formula; symmetry; system; functional; calculated minimum direct band gap [eV]; measured
HfZrS3Se; No. 156; -1% uniaxial strain along [0001]; HSE06@PBE; 2.295; -
Na2Sb2TeSe3; No. 6; -3% biaxial strain in the (001) plane; HSE06@PBE; 1.628; -
ordered Ga0.5In0.5N; No. 129; -; r2SCAN; 1.596; Ga0.5In0.5N (alloy, wurtzite, P63mc): band gap 1.75 eV (film, 295 K, optical absorption)
AsNbO4; No. 65; -; r2SCAN; 0.812; -
zinc-blende gallium phosphide; -; -; LDA; 1.759; smallest direct gap 2.77 eV (298 K, spectroscopic ellipsometry)
Rb2AgPO4; P21/m; at 9 GPa; WC; 2.597; -
ordered Sc0.75Ga0.25N; No. 139; -; HSEsol; 1.583; -
AlIn3O6; R3; -; LDA; 1.579; -
MgCdPb2O6; No. 146; -; HSE06; 1.587; -
ordered Mg0.5Zn0.5O; No. 156; -0.8% uniaxial strain along [0001]; rSCAN; 2.058; Mg0.5Zn0.5O (alloy, P63mc): band gap 4.5 eV (film)
MgCdHgTe3; No. 156; -; HSE06@PBE; 1.092; -
CaZnSSe; No. 156; -; LDA; 1.760; -
Na2LiF3; No. 164; +2% biaxial strain in the (0001) plane; GW (G₀W₀@PBE); 10.61; -
ordered Ga0.8Al0.2As; No. 44; -2.25% uniaxial strain along [100], other dimensions held; r2SCAN; 1.204; Ga0.8Al0.2As (alloy, F-43m): band gap 1.76 eV (film, low temperature, -400 mV bias, photocurrent onset)
tetragonal BaTiO3; P4mm; -0.75% biaxial strain in the (100) plane; PBE; 2.288; unstrained BaTiO3 (P4mm): smallest direct gap 3.05 eV (298 K, optical absorption)
cadmium sulphide; No. 186; on the lattice of CdSe; BLYP; 0.599; unstrained CdS (hexagonal, P63mc): band gap 2.42 eV
BiScO3; R3c; at 2.5 GPa; PBE; 3.186; -
Ba3SrZr2O8; Amm2; +3% uniaxial strain along [001], other dimensions held; HSE06@PBE; 5.116; -
ReO3-type aluminium fluoride; -; -3% biaxial strain in the (001) plane, other dimensions held; r2SCAN; 9.865; unstrained AlF3 (R-3c): band gap 11.0 eV (approximate value)
Ruddlesden-Popper Sr2ZrO4; I4/mmm; -0.8% uniaxial strain along [001]; PBEsol; 3.207; -
SnSi4C5; P3m1; -3.6% biaxial strain in the (0001) plane; GW (G₀W₀@PBE); 2.713; -
ordered In0.5Ga0.5P; No. 115; on the lattice of InGaAs2; r²SCANh; 1.199; unstrained In0.5Ga0.5P (alloy, F-43m): band gap 1.9 eV (295 K)
GeSi11; No. 25; +3% uniaxial strain along [010], other dimensions held; GW (G₀W₀@PBE); 0.820; -
InGa2AlO6; Cm; -1.6% biaxial strain in the (001) plane; PBEsol; 2.537; -
m-hafnia; -; at 5 GPa; GLLB-SC; 7.232; HfO2 (monoclinic, P21/c) at ambient pressure: smallest direct gap 5.61 eV (powder, 300 K, diffuse reflectance)
In2AlAs3; No. 119; -3.6% biaxial strain in the (110) plane; r2SCAN; 0.847; -
BST50; No. 225; -; r2SCAN; 2.227; BaSrTi2O6 (alloy, Pm-3m): smallest direct gap 3.96 eV (film, optical transmittance)
BaLaBiCl8; No. 5; +2% uniaxial strain along [010]; PBEsol; 3.087; -
GeSi5C6; No. 156; on the lattice of SnSi5C6; r2SCAN; 3.518; -
ordered Ge1.5Si1.5N4; No. 174; +1.5% biaxial strain in the (0001) plane; HSE06@PBE; 4.126; -
La2Zr2O7; Fd-3m; -2% uniaxial strain along [110]; LDA; 3.772; -
cubic LAO; No. 221; -; r²SCAN+rVV10; 4.114; LaAlO3 (R-3c): band gap 5.6 eV (single crystal, optical measurement)